First-principles data

- VW3Si8 [Immm]: DFT-r2SCAN lattice parameter along the a axis 4.511 Å, cell length b 7.796 Å, lattice constant c 9.025 Å, mass density 8.656 g cm⁻³, average nearest-neighbor distance 2.568 Å
- RbK5Cl6 [C2/m], +0.75% biaxial strain in the (100) plane: DFT-PBEsol lattice parameter along the a axis 7.668 Å, cell length b 13.46 Å, lattice constant c 7.772 Å, mass density 2.171 g cm⁻³, average nearest-neighbor distance 3.118 Å, minimum first-shell distance around Cl 3.093 Å
- Bi2Se3O10 [C2/c], -1.2% equibiaxial strain in (001): DFT-PBE lattice parameter along the a axis 15.97 Å, cell length b 7.787 Å, lattice constant c 8.140 Å, mass density 5.752 g cm⁻³, average nearest-neighbor distance 1.788 Å, minimum first-shell distance around Bi 2.246 Å; vs expt.: Bi2Se3O10 (C2/c): b = 7.438 Å (single crystal, 173 K, single-crystal X-ray diffraction, on the paper's own axes)
- Sr2TaSnO6 [P4/mmm], at 10 GPa: DFT-PBE lattice parameter along the a axis 4.029 Å, lattice constant c 8.127 Å, mass density 7.187 g cm⁻³, average nearest-neighbor distance 2.170 Å, minimum first-shell distance around Ta 1.981 Å, longest Ta bond length in the first coordination shell 2.014 Å
- YAlSe3 [R32], -3% equibiaxial strain in (0001): DFT-PBEsol lattice parameter along the a axis 6.588 Å, lattice constant c 18.73 Å, mass density 4.993 g cm⁻³, average nearest-neighbor distance 2.601 Å, minimum first-shell distance around Al 2.555 Å, longest Al bond length in the first coordination shell 2.597 Å
- Fe3CoB4 [Pm], uniaxially strained by +2% along [001]: DFT-PBE lattice parameter along the a axis 3.955 Å, cell length b 2.946 Å, lattice constant c 5.476 Å, mass density 7.020 g cm⁻³, average nearest-neighbor distance 1.956 Å, minimum first-shell distance around B 1.788 Å
- NbMnAs5 [Pnma]: DFT-PBE lattice parameter along the a axis 16.96 Å, cell length b 3.554 Å, lattice constant c 8.557 Å
- Nb3TaO8 [C222], external pressure of 4 GPa: DFT-r2SCAN lattice parameter along the a axis 5.664 Å, cell length b 8.717 Å, lattice constant c 5.679 Å, mass density 6.960 g cm⁻³, average nearest-neighbor distance 1.983 Å, minimum first-shell distance around O 1.948 Å
- LiAgF2 [Pmn21]: DFT-PBE lattice parameter along the a axis 3.133 Å, cell length b 6.800 Å, lattice constant c 5.081 Å, mass density 4.688 g cm⁻³, average nearest-neighbor distance 1.985 Å
- BiNbBr8 [C2/m], -0.75% biaxial strain in the (001) plane: PBE+D3(BJ) lattice parameter along the a axis 11.99 Å, cell length b 7.979 Å, lattice constant c 8.843 Å, mass density 4.908 g cm⁻³, average nearest-neighbor distance 2.604 Å, minimum first-shell distance around Bi 2.763 Å
- Cd3HgS3Se [Pm]: DFT-PBEsol lattice parameter along the a axis 6.818 Å, cell length b 4.183 Å, lattice constant c 7.241 Å, mass density 5.734 g cm⁻³, average nearest-neighbor distance 2.544 Å, β (conventional cell) 90.03 °
- CdNiO2 [R-3m], +1.2% biaxial strain in the (0001) plane: DFT-PBE lattice parameter along the a axis 3.210 Å, lattice constant c 15.45 Å, mass density 7.342 g cm⁻³, average nearest-neighbor distance 2.207 Å, minimum first-shell distance around Ni 2.153 Å, longest Ni bond length in the first coordination shell 2.153 Å
- ZrSSe, sheet: DFT-PBE lattice parameter along the a axis 3.735 Å, average nearest-neighbor distance 2.613 Å, thickness excluding van der Waals radii 3.028 Å
- HfZr4NbN6 [Cm], -3% equibiaxial strain in (001): DFT-r2SCAN lattice parameter along the a axis 16.16 Å, cell length b 3.117 Å, lattice constant c 5.701 Å, mass density 8.836 g cm⁻³, average nearest-neighbor distance 2.202 Å, minimum first-shell distance around Nb 2.193 Å
- TaVCN [P31m]: DFT-r2SCAN lattice parameter along the a axis 5.035 Å, lattice constant c 5.512 Å, mass density 10.62 g cm⁻³, average nearest-neighbor distance 2.142 Å, minimum first-shell distance around V 2.110 Å, longest V bond length in the first coordination shell 2.137 Å
- Ga2SiTe [P3m1]: PBE+D3(BJ) lattice parameter along the a axis 4.150 Å, lattice constant c 6.927 Å, mass density 4.744 g cm⁻³, average nearest-neighbor distance 2.493 Å, minimum first-shell distance around Te 2.728 Å, longest Te bond length in the first coordination shell 2.859 Å